Computed values

At the DFT (LDA) level, Ag₂Cl₃Rb (Immm, no. 71) shows a conduction-band effective mass of 0.32 m₀.
At the DFT-PBEsol level, Ba2LaTaSe6 (R-3) shows a cell volume per atom of 29.7 Å3/atom.
According to rVV10, HfSe₃TeZr (P3m1, no. 156) has a cell volume per atom of 27.2 Å3/atom.
At the PET-MAD-S 1.6+D3(BJ) (machine-learned potential) level, Br₂HY (P6₃/mmc, no. 194) (biaxially strained by +2.4% in the (0001) plane, cell otherwise fixed) shows a frequency of the lowest Γ-point optical mode (negative values denote imaginary frequencies) of 17.86 cm⁻¹.
At the hybrid DFT (HSE06) level, Al₂Ru₃W (P4/mmm, no. 123) shows a cell volume per atom of 13.7 Å3/atom.
At the r2SCAN+SOC level, Ge₄Pb₇Sn (P3m1, no. 156) shows a density of states N(E) averaged over approximately E_F ± 0.4 eV of 0.532 states/eV per atom.
At the DFT-PBEsol level, CdPb₃S₂Se₂ (R3m, no. 160) shows a Debye temperature derived from elastic moduli of 201.7 K.
According to PET-MAD-S 1.6 (machine-learned potential), At₅Cs₂Li₃ (C2/m, no. 12) (biaxially strained by +3.6% in the (100) plane, cell otherwise fixed) (remark: doubtful: it relaxed to a cell whose proportions differ from the given one's by over 8%) has a strain energy of 6.639 meV atom⁻¹ and a half-trace of the in-plane stress tensor (compression negative) of 0.617 GPa.
At the HISS level, Co₂Lu₂Mn (Immm, no. 71) (using the Y₂MnCo₂ cell parameters) (remark: doubtful: it relaxed to a cell whose proportions differ from the given one's by over 8%) shows a net magnetic moment μ of 1.44 μB per atom.
At the DFT (r2SCAN) level, AlGaN₂Y₆ (Fm3̄m, no. 225) (shear strain of +6.75% between the [110] and [001] directions) shows a mean NN distance of 2.558 Å, a shortest Ga–X distance (X in the first shell) of 3.281 Å and a longest Ga–neighbour distance in the first coordination sphere of 3.442 Å.
At the DFT (r2SCAN) level, Zr3B4 (Immm) (on the lattice of Ti3B4) shows a calculated energy gap of 0.00 eV.
According to DFT (r2SCAN), AlLaO₆W (P312, no. 149) has a conduction-band effective mass of 1.27 m₀.
According to AM05, C₄Ge₇Sn (P3m1, no. 156) (+0.5% uniaxial strain parallel to [112̄0]) has a density of states N(E) averaged over approximately E_F ± 0.4 eV of 0.144 states/eV per atom.
According to DFT (r2SCAN), LiIrSe2 (R-3m) (+3% biaxial strain in the (11-20) plane) (remark: doubtful) has an average electronic part of the relative permittivity of 11.05 and a mean long-wavelength refractive index of 3.324.
At the DFT (r2SCAN) level, Ba₂HfO₄ (Pbam, no. 55) (remark: doubtful) shows a harmonic mean of the directional hole effective masses of 1.457 m₀.
At the DFT-PBEsol level, O₆OsRb₂Sr (Fm3̄m, no. 225) shows a cell volume per atom of 15.9 Å3/atom.
According to PET-OMAD-S+D3(BJ) (machine-learned potential), As₂S₆Ti (R3, no. 146) ((0001)-plane biaxial strain: -1.5%) has a frequency of the lowest Γ-point optical mode (negative values denote imaginary frequencies) of 76.79 cm⁻¹.
According to AM05, AuY₃Zn₂ (P4/mmm, no. 123) has a formation energy from the elements of -0.52 eV/atom.
At the DFT (r2SCAN) level, BiNOSr₄ (I4mm, no. 107) shows a calculated E_g (direct) of 0.828 eV.
At the DFT (LDA) level, Ti2MnTl (P4/mmm) shows a density of states N(E) averaged over approximately E_F ± 0.4 eV of 0.706 states/eV per atom.
According to SCAN, BPt₂ (P6₃/mmc, no. 194) has a density of states N(E) averaged over approximately E_F ± 0.2 eV of 0.542 states/eV per atom.
According to PET-OMAD-S (machine-learned potential), rhombohedral BaTiO3 (R3m) (at 8 GPa) has a bulk modulus of 162 GPa. As measured, BaTiO3 (rhombohedral perovskite, R3m) has a bulk modulus of 124 GPa (175 K, high-pressure neutron powder diffraction).
According to r2SCAN+D3(BJ), Ga₂O₁₁Si₃Sn (P1, no. 1) has a conduction-band effective mass of 0.59 m₀.
At the DFT (LDA) level, Cd₂Se₃Te₂Zn₃ (R3m, no. 160) (remark: doubtful: it includes the strain energy of another functional's geometry) shows a formation energy from the elements of -0.46 eV/atom.